Computed values

| compound | symmetry | system | functional | remark | result | experimental value |
|---|---|---|---|---|---|---|
| BiSb5Se3Te6 | Cm | neutral Te vacancy (site 5 of 6), 45-atom cell | HSE06 | - | theoretical widest gap near the Fermi level 0.523 eV; theoretical gap between filled and empty levels 0.523 eV | - |
| rhombohedral AlGaIn2O6 | No. 146 | neutral antisite In on the Ga sublattice, 40-atom cell | PBEsol+D3 | - | theoretical widest gap near the Fermi level 1.752 eV; theoretical gap between filled and empty levels 1.752 eV | - |
| tetragonal AgIn2KS4 | No. 82 | Cl-for-S substitution, 6.25% Cl | PBE | - | theoretical widest gap near the Fermi level 0.649 eV; theoretical gap between filled and empty levels 0.000 eV | - |
| Mo2S2SeTe | P3m1 | - | r²SCAN+D3(BJ) | - | theoretical widest gap near the Fermi level 0.419 eV; theoretical gap between filled and empty levels 0.419 eV | - |
| trigonal MoS7SeW3 | No. 156 | neutral Se-site vacancy, 48-atom cell | PBE0@PBE | - | theoretical widest gap near the Fermi level 1.403 eV; theoretical gap between filled and empty levels 1.403 eV | - |
| monoclinic AsGa3In4P6 | No. 8 | - | PBE | - | theoretical widest gap near the Fermi level 0.769 eV; theoretical gap between filled and empty levels 0.769 eV | - |
| Li2SiO3 | Cmc21 | neutral O interstitial, 48-atom cell | HSE06@PBE | - | theoretical widest gap near the Fermi level 6.507 eV; theoretical gap between filled and empty levels 6.507 eV | - |
| LaYO3 | P3m1 | - | RPBE | - | theoretical widest gap near the Fermi level 3.520 eV; theoretical gap between filled and empty levels 3.520 eV | - |
| BiSb3Te6 | - | I-for-Te substitution (site 3 of 6) in a sheet, 1 in 18 | PBE+D3(BJ) | - | theoretical widest gap near the Fermi level 0.279 eV; theoretical gap between filled and empty levels 0.000 eV | - |
| Ruddlesden–Popper Ba3O7Zr2 | - | - | PBEsol | - | theoretical widest gap near the Fermi level 3.140 eV; theoretical gap between filled and empty levels 3.140 eV | - |
| rhombohedral MgO5Zn4 | No. 160 | Al-for-Zn substitution (site 4 of 4), 1 in 12 | rSCAN | doubtful | theoretical widest gap near the Fermi level 1.104 eV | Mg0.2Zn0.8O (wurtzite, P63mc): band gap = 3.58 eV (film, 300 K, UV-Vis transmittance and reflectance) |
| rhombohedral Ge5Si3 | No. 160 | Sb-for-Si substitution (site 1 of 3), 1 in 12 | PBE | - | theoretical widest gap near the Fermi level 0.203 eV; theoretical gap between filled and empty levels 0.000 eV | - |